Computed values

Formula	Space group	experimental value	Theory	Bulk modulus [GPa]
CaBi2	Cmcm	-	r2SCAN+rVV10	43
tetragonal LaYN$_{2}$	P4/mmm	-	DFT-r2SCAN	145
cubic ZrTa$_{3}$C$_{4}$	Pm$\bar{3}$m	-	DFT-r2SCAN	311
tetragonal FeGa$_{3}$	P4$_{2}$/mnm	-	DFT-r2SCAN	118
theta-CuAl$_{2}$	-	bulk modulus = 113.4 GPa (4.2 K, ultrasonic pulse-echo)	DFT-r2SCAN	115
B-type Sc$_{2}$O$_{3}$	-	Sc2O3 (Ia-3): bulk modulus = 198 GPa (single crystal, equation of state)	DFT-r2SCAN	190
trigonal SrAs$_{2}$O$_{6}$	P$\bar{3}$1m	-	DFT-r2SCAN	126
tetragonal Ni$_{4}$Cu$_{3}$Si	I4/mmm	-	DFT-r2SCAN	204
rhombohedral Ca$_{2}$Pb$_{3}$O$_{8}$	R$\bar{3}$m	-	DFT-r2SCAN	99
tetragonal Ti$_{8}$N$_{5}$	P$\bar{4}$m2	-	DFT-r2SCAN	220
orthorhombic InGa$_{2}$N$_{3}$	Cmc2$_{1}$	-	r2SCAN+rVV10	180
orthorhombic CaF$_{2}$	-	bulk modulus = 74.5 GPa (PbCl2 type)	r2SCAN+rVV10	92
V5Si3	I4/mcm	-	DFT-r2SCAN	208
rhombohedral Sb$_{2}$Te$_{3}$	R$\bar{3}$m	bulk modulus = 44.8 GPa (single crystal)	DFT-r2SCAN	22
orthorhombic Hf$_{3}$NiC	Cmcm	-	DFT-r2SCAN	167
Ni7Ir	Fm-3m	-	DFT-r2SCAN	216
rhombohedral ZnAlAsSe	R3m	-	DFT-r2SCAN	70
hexagonal ScZr	P$\bar{6}$m2	-	DFT-r2SCAN	75
tetragonal Mg$_{2}$Ir$_{5}$BeB$_{2}$	P4/mbm	-	DFT-r2SCAN	239
orthorhombic La$_{3}$Cu$_{4}$Si$_{4}$	Immm	-	DFT-r2SCAN	97
triclinic K$_{5}$Na$_{3}$Ta$_{3}$Nb$_{5}$O$_{24}$	P1	-	DFT-r2SCAN	152
orthorhombic TaNiSi	Pnma	-	DFT-r2SCAN	238
M-fergusonite LuNbO$_{4}$	-	-	DFT-r2SCAN	162
orthorhombic Zr$_{2}$Ni$_{2}$Si$_{3}$	Cmcm	-	DFT-r2SCAN	172
trigonal La$_{2}$Ga$_{6}$Al	P$\bar{3}$m1	-	DFT-r2SCAN	74
hexagonal ScCrC$_{2}$	P6$_{3}$/mmc	-	r2SCAN+rVV10	195
tetragonal CaC$_{4}$O$_{4}$	I4$_{1}$/amd	-	r2SCAN+rVV10	72
VNi9Al2	P4/mmm	-	DFT-r2SCAN	216
CuNbTe2	P21/m	-	DFT-r2SCAN	70
orthorhombic MgHgSe$_{2}$	Pmn2$_{1}$	-	DFT-r2SCAN	49
trigonal Ti$_{3}$NbAl$_{2}$C$_{2}$	P3m1	-	DFT-r2SCAN	157
monoclinic Sc$_{2}$FeC$_{2}$	C2/m	-	DFT-r2SCAN	122